Simulation summary

At the PBEsol level, a freestanding sheet of MoSSe shows an electron affinity of 3.99 eV.

At the optB88-vdW level, Cd substituting for Ga in beta-GaSe [P63/mmc] (1 in 16) (remark: doubtful: it includes the strain energy of another functional's geometry) shows a substitution energy of 0.94 eV.

At the HSE06@PBE level, a freestanding sheet of BiSb3S3Te3 [Cm, #8] (2 monolayers) (remark: doubtful: the step to a band edge, which was taken from another method's bands, may not hold here) shows an electron affinity of 3.89 eV.

At the HSE06@PBE level, the (001) surface of rutile SnO2 [P42/mnm] (8.0 Å film) shows a theoretical band gap of 2.18 eV. Experimentally, bulk SnO2 (P42/mnm) has a band gap of 3.6 eV (bulk).

According to PBEsol, ZnHgCdSe3 [Imm2, #44] has a lattice constant a of 4.193 Å, a lattice constant b of 4.199 Å and a lattice constant c of 18.01 Å.

According to PBEsol, neutral W_{Ge} in W5Ge3 [P63/mcm, #193] (32-atom cell, Ge-rich growth conditions) has a defect formation energy of 0.09 eV.

According to r²SCAN, neutral V_{Ga} (site 2 of 3) in GaInN2 [Cm, #8] (36 atoms/cell) has a net spin moment of the cell of 3 μB and a largest spin moment on one atom of 0.600 μB.

At the HSE06 level, NaCl-type tin selenide(001) surface (11.9 Å slab) shows an ionization energy of 4.17 eV. In experiments on SnSe (orthorhombic (GeS-type, Pnma)), the ionisation energy is 4.92 eV ((100) face, XPS secondary cut-off).

At the r²SCAN level, Sn3CuAu2(10-10) surface [P-3m1, #164] (7.4 Å slab) shows a work function of 4.31 eV.

At the HSE03 level, a freestanding sheet of Ge2TeSe shows a theoretical band gap of 1.22 eV.

At the PBEsol level, a (10-10) thin film of tungsten mononitride (thickness ≈ 8 Å) shows a work function of 4.46 eV.

According to LDA, WTaO3 [Cm, #8] has a density of states within about 0.4 eV of the Fermi level of 0.314 states/eV per atom.

At the PBE level, Pb7La3 [Cmmm, #65] (remark: doubtful: it includes the strain energy of another functional's geometry) shows an energy of formation of -0.48 eV/atom.

At the PBE level, SnSi2(11-20) surface [P-3m1, #164] (H-terminated 4.1 Å slab) shows a distance between the film's outermost nuclei other than H of 2.226 Å and a shortest distance between two atoms other than H of 2.357 Å.

At the PET-OMat-S (machine-learned potential) level, Ta4As3P [C2, #5] shows a transverse speed of sound in a polycrystal of 2.906 km/s and an elastic Debye temperature of 372.9 K.

According to PBE+D3(BJ), PbMg(100) surface [Pmma, #51] (13.3 Å slab) (remark: doubtful: it includes the strain energy of another functional's geometry) has a surface energy of 0.60 J/m2.

At the PBE level, chalcopyrite silver gallium sulfide(110) surface [I-42d, #122] (4.0 Å slab) (remark: doubtful: it includes the strain energy of another functional's geometry) shows a surface energy of 0.26 J/m2.

According to LDA, CuCoBa2O6 [P-3m1, #164] (remark: doubtful: it includes the strain energy of another functional's geometry) has an energy of mixing from BaCoO3 and BaCuO3 in the P63/mmc structure of -1.183 meV/atom.

At the PBE level, Au substituting for Mg in MgZn3O4 [P3m1] (1 in 4) shows a net spin moment of the cell of 0.997 μB and a largest spin moment on one atom of 0.360 μB.

At the PBEsol level, AuCu3-type Ga3Lu(111) surface (7.2 Å slab) (remark: doubtful) shows a density of states within about 0.2 eV of the Fermi level of 0.584 states/eV per atom.

At the PBEsol level, CuPt-ordered GaInAs2(11-20) surface (8.3 Å slab) shows a surface energy of 0.56 J/m2.

At the PET-OMat-S (machine-learned potential) level, C_{N} (next to 3 V) in Sb3V3N8 [R3, #146] (1 out of 16) shows a substitution energy of 2.69 eV.

According to PBE, N_{O} (site 3 of 3) in tantalum pentoxide [Cmmm, #65] (5% N-doped) has a lattice constant a of 3.865 Å, a lattice constant b of 13.22 Å, a lattice constant c of 3.897 Å, a mean distance from the doped site to its 2 nearest neighbours of 1.950 Å and a change in volume per atom of 0.561 %.

At the PBE level, the (001) surface of LiErO2 [I41/amd] (5.2 Å film) shows a mean distance to the nearest neighbour of 2.167 Å, a distance between the film's outermost nuclei of 2.574 Å and a shortest distance between two atoms of 2.135 Å.